According to r²SCAN, O4RuV in Cm (remark: the magnetic order is undecided) has a largest atomic moment of 0.54 μB, a magnetisation of 0.00 T, a size of the spin polarisation at Fermi level of 0.0 % and a lead of parallel spins over the best other order of -1 meV per magnetic atom.

According to GGA-PBE, CaEuTe2 in Pnma has a largest atomic moment of 6.86 μB, a magnetisation of 0.60 T, a size of the spin polarisation at Fermi level of 100 % and a lead of parallel spins over the best other order of 3 meV per magnetic atom.

At the r²SCAN level, BaMn2As2 in I4/mmm shows a largest atomic moment of 3.94 μB, a magnetisation of 0.00 T and a lead of parallel spins over the best other order of -441.2 meV per magnetic atom. Measurements on it find an ordered moment of 3.88 μB (for Mn, at 10 K, by neutron diffraction, on a powder).

At the r²SCAN+U level, Fe3Mg3O8 in C2/m (remark: the magnetic order is undecided) shows a largest atomic moment of 3.95 μB, a magnetisation of 1.09 T, a size of the spin polarisation at Fermi level of 100 % and a lead of parallel spins over the best other order of 0.0 meV per magnetic atom.

According to r²SCAN, LaNi2O6Y in P2_1 has a largest atomic moment of 1.29 μB, a magnetisation of 0.21 T and a lead of parallel spins over the best other order of 5 meV per magnetic atom.

At the r²SCAN+U+rVV10 level, Cl3LiV in R-3 shows a largest atomic moment of 2.48 μB, a magnetisation of 0.00 T and a lead of parallel spins over the best other order of -23 meV per magnetic atom.

At the GGA-PBE level, F4LiMo in P2/c shows a largest atomic moment of 0.71 μB, a magnetisation of 0.00 T and a lead of parallel spins over the best other order of -447 meV per magnetic atom.

At the r²SCAN+U+rVV10 level, Co2FO4P in C2/c shows a largest atomic moment of 2.61 μB, a magnetisation of 0.00 T and a lead of parallel spins over the best other order of -4 meV per magnetic atom.

According to r²SCAN+rVV10, Bi2CuO4 in P4/ncc has a largest atomic moment of 0.62 μB, a magnetisation of 0.00 T and a lead of parallel spins over the best other order of -12 meV per magnetic atom. In experiments on Bi2CuO4 (P4/ncc), the ordered moment is 0.93 μB (for Cu, 1.5 K, neutron powder diffraction).

At the r²SCAN+D4 level, CuF2 in Pbcn shows a largest atomic moment of 0.74 μB, a magnetisation of 0.00 T and a lead of parallel spins over the best other order of -26 meV per magnetic atom. As measured, CuF2 (P21/c) has an ordered moment of 0.75 μB (for Cu, at 1.9 K, by neutron diffraction, on a powder).

At the r²SCAN+U+rVV10 level, Br6Mo2NRb3 in I4/mmm (remark: the magnetic order is undecided) shows a largest atomic moment of 1.55 μB, a magnetisation of 0.18 T, a size of the spin polarisation at Fermi level of 100 % and a lead of parallel spins over the best other order of 0.0 meV per magnetic atom.

According to r²SCAN, Eu3BrCl5 in P3m1 has a largest atomic moment of 6.91 μB, a magnetisation of 0.94 T and a lead of parallel spins over the best other order of 1 meV per magnetic atom.

At the r²SCAN level, CrPt2Rh in P4/mmm shows a largest atomic moment of 2.90 μB, a magnetisation of 0.48 T and a size of the spin polarisation at Fermi level of 39 %.

According to GGA-PBE, MnPt in I4_1/amd has a largest atomic moment of 3.57 μB, a magnetisation of 0.00 T, a size of the spin polarisation at Fermi level of 0.0 % and a lead of parallel spins over the best other order of -289 meV per magnetic atom. Experimentally, MnPt (P4/mmm) has an ordered moment of 4.3 μB (for Mn, atomically ordered).

At the r²SCAN+U+rVV10 level, CsFeI4 in Pnma shows a largest atomic moment of 3.82 μB, a magnetisation of 0.00 T and a lead of parallel spins over the best other order of -20 meV per magnetic atom.

According to r²SCAN, Ge2LaMn2 in I4/mmm has a largest atomic moment of 3.72 μB, a magnetisation of 0.00 T, a size of the spin polarisation at Fermi level of 0.0 % and a lead of parallel spins over the best other order of -113 meV per magnetic atom. When it is measured, the ordered moment is 3 μB (for Mn, 2 K, neutron diffraction) and the net moment is 0.624 μB/atom (roughly, the net moment of a noncollinear order, at 10 K, by SQUID magnetometry, on a single crystal).